PBE0@PBE predicts that rock-salt SrTe in Fm-3m (-1% uniaxial strain along [111]) has a theoretical E_gap of 3.16 eV. Experimentally, unstrained SrTe (Fm-3m) has a smallest direct gap of 3.6 eV (optical spectroscopy).
DFT (PBE) gives La₃ScO₆ (lanthanum scandium oxide) in R3̄ (-1.5% biaxial strain in the (11-20) plane, other dimensions held) a mean nearest-neighbour (NN) spacing of 2.211 angstrom, a distance from lanthanum to the closest atom in its first coordination shell of 2.356 angstrom and a maximum first-shell bond length around lanthanum of 2.490 angstrom.
DFT (PBE) predicts that Hf3TiC4 in Pmmm (+1% biaxial strain in the (001) plane) has a N(E) within ~0.2 eV of EF of 0.138 states/eV per atom.
rVV10 predicts that ordered MoS₀.₅Se₁.₅ in P3̄m1 has a reciprocal of the direction-averaged inverse hole effective mass of 0.989 mₑ.
DFT (PBEsol) gives CsTlP₂S₆ in Imm2 (+2.4% biaxial strain in the (100) plane) a theoretical minimum direct energy gap of 1.692 eV.
PET-OMat-S (machine-learned potential) gives intermetallic NiCuAl₅ in R3m a C44 of 25.16 GPa, a Hill-averaged Poisson ratio of 0.367, a longitudinal wave speed cL in a polycrystal of 5.708 km/s, a polycrystalline shear wave velocity of 2.618 km/s and a Debye temperature from elastic constants of 360.5 K.
DFT (PBEsol) predicts that cubic CsMnF₃ in Pm3̄m (on the lattice of CsCdF3) has a K0 of 42 GPa.
DFT (PBEsol) predicts that Au3Ag2In2Sn3 in C2/m has a ρ_calc of 10.25 g cm⁻³, a mean nearest-neighbour (NN) spacing of 2.785 angstrom, a length of lattice vector a of 13.64 angstrom, a lattice constant b of 4.443 angstrom, a cell length c of 9.656 angstrom and a lattice angle β of the conventional cell of 129.6 deg.
DFT (LDA) predicts that rocksalt LiCl in Fm3̄m (+2% biaxial strain in the (001) plane, other dimensions held) (remark: doubtful) has a reciprocal of the direction-averaged inverse hole effective mass of 1.117 mₑ.
rev-vdW-DF2 predicts that AlP₂N₃ in C2/m (+0.5% biaxial strain in the (001) plane) has a length of lattice vector a of 13.73 angstrom, a lattice constant b of 3.172 angstrom, a cell length c of 7.992 angstrom, a ρ_calc of 2.957 g cm⁻³, a mean nearest-neighbour (NN) spacing of 1.719 angstrom and a distance from nitrogen to the closest atom in its first coordination shell of 1.660 angstrom.
LAK gives Sn₃SSe₅ in R3 (-0.75% biaxial strain in the (0001) plane) a reciprocal of the direction-averaged inverse hole effective mass of 0.649 mₑ.
HSE06@PBE predicts that K₂CaH₂Br₂ in P4/mmm has a theoretical E_gap of 4.83 eV.
DFT (PBE) predicts that ordered Ba₀.₅Ca₀.₅HfO₃ in P4mm has an average volume per atom of 14.5 Å^3/atom.
DFT (PBEsol) predicts that NaCl-type ScP has a ρ_calc of 3.486 g cm⁻³, a mean nearest-neighbour (NN) spacing of 2.625 angstrom, a length of lattice vector a of 5.250 angstrom and a mean bond length between the P site and its 6 nearest neighbours of 2.625 angstrom. In experiments on it, the density is 3.28 g/cm³ (X-ray) and a = 5.309 Å (NaCl type, 298 K).
DFT (r2SCAN) predicts that AlNbO₄ (aluminum niobium oxide) in P4̄m2 has an average volume per atom of 9.8 Å^3/atom.
vdW-DF-cx gives LiNbO3-type LiTaO₃ (remark: doubtful) a CBM effective mass of 0.93 mₑ.